Simulation summary

## K3Ac(BO3)2 (#164)
DFT (r2SCAN) results
average volume per atom: 16 A^3/atom

## ScCo4Sn2Ge4 (#121)
DFT (r2SCAN) results
average volume per atom: 16 A^3/atom

## Rh2Sn3 (P63/mmc)
DFT (r2SCAN) results
average volume per atom: 20 A^3/atom

## KPbMnCl5 (#15)
r²SCAN+U+rVV10 results
average volume per atom: 31 A^3/atom

## Zr3Co8Al (#160)
DFT (r2SCAN) results
average volume per atom: 13 A^3/atom

## titanium diantimonide (#12)
DFT (r2SCAN) results
average volume per atom: 23 A^3/atom
experiment: TiSb2 (I4/mcm): volume 21.42 Å³/atom (293 K, diffraction)

## Zr2I3Cl3 (P-62m)
r²SCAN+rVV10 results
average volume per atom: 35 A^3/atom

## RbNpO4 (#14)
DFT (r2SCAN) results
average volume per atom: 17 A^3/atom